First-principles data

SnGeSi₂O₈ (C2), biaxially strained by -3% in the (001) plane
functional: PET-MAD-S 1.6 (machine-learned potential)
volume: 14.4 Å³ per atom

YSi₂TaO₈ (I4̄m2)
functional: PBEsol
volume: 11.0 Å³ per atom

PtNiAl₃ (P3m1), under uniaxial strain of -1.6% in the [11̄00] direction
functional: PBE
volume: 15.0 Å³ per atom

RuAgO₃ (Fd3̄m), under uniaxial strain of +1.5% in the [111] direction
functional: LDA
volume: 12.2 Å³ per atom

AuSbSe₂ (P3m1)
functional: PET-OMat-S (machine-learned potential)
volume: 30.7 Å³ per atom

Co4GeSi3 (R3), -2% uniaxial strain along [1-100]
functional: PBE
volume: 11.2 Å³ per atom

AuMn (Pm3̄m)
functional: PBEsol
remark: not the ground state
volume: 15.7 Å³ per atom

B20 iron monosilicide
functional: r2SCAN
volume: 10.7 Å³ per atom

Al₂NP (R3m), biaxially strained by -2.4% in the (0001) plane
functional: vdW-DF-cx
volume: 14.8 Å³ per atom

Sc₂BN₃ (P3̄m1)
functional: PBEsol
volume: 9.2 Å³ per atom

SnZrO₃ (Pm3̄m)
functional: LAK
volume: 14.7 Å³ per atom

KH₂PO₃S (Cm), biaxially strained by +0.5% in the (010) plane
functional: optB88-vdW
volume: 14.0 Å³ per atom
experimental value: unstrained KH2PO3S (Cm): volume = 14.40 Å³/atom (293 K, diffraction)